First-principles data

Na2VMo2O8 (space group P-1, No. 2) / PBE+U / largest spin moment on one atom: 2.620 μB
NbTi3O8 (space group P2/m), +2% biaxial strain in the (010) plane / DFT (PBE) / volume: 11.3 Å³/atom
CdZnTe2 (space group P-4m2), -1.2% biaxial strain in the (110) plane / DFT (PBEsol) (remark: without LO-TO splitting) / top optical phonon: 175 cm-1
Ge3Si3N8 (space group P-6, No. 174), -3% biaxial strain in the (0001) plane / PET-OMat-S (machine-learned potential) / energy relative to the unstrained cell: 29.57 meV/atom / mean in-plane stress, positive in tension: -13.77 GPa
CuPt-ordered InGaAs2 / PET-OMat-S (machine-learned potential) / lowest optical phonon at the zone centre (negative if imaginary): 41.96 cm⁻¹
NiCu2Zn (space group P4/mmm, No. 123), at 8 GPa / PET-OMAD-S (machine-learned potential) / volume: 10.9 Å³/atom; vs lab value: NiCu2Zn (P4/mmm) at ambient pressure: volume = 12.01 Å³/atom (diffraction)
TiV3O8 (space group Cm) / r2SCAN meta-GGA / density of states within about 0.4 eV of the Fermi level: 0.246 states/eV per atom / spin polarisation near the Fermi level: 99.72 % / largest spin moment on one atom: 1.230 μB
VAsCl (space group P3m1, No. 156), +1% biaxial strain in the (0001) plane / PBE+D3(BJ) / volume: 17.6 Å³/atom
Ti2SiGe (space group C2/m, No. 12), +1.2% biaxial strain in the (001) plane / DFT (PBE) (remark: without LO-TO splitting) / top optical phonon: 362 cm-1
B20 NiSi (space group P2_13, No. 198) / DFT (PBEsol) / volume: 11.2 Å³/atom; vs lab value: NiSi (Pnma): volume = 12.09 Å³/atom (diffraction)
Zn4SnSiO8 (space group C2/m), on the lattice of Cd4SnSiO8 / PW91 (remark: doubtful) / hole mass (harmonic mean over directions): 1.778 m_e
Cu2NiTe3 (space group P-6m2, No. 187) / DFT (PBE) / energy of formation: 0.02 eV/atom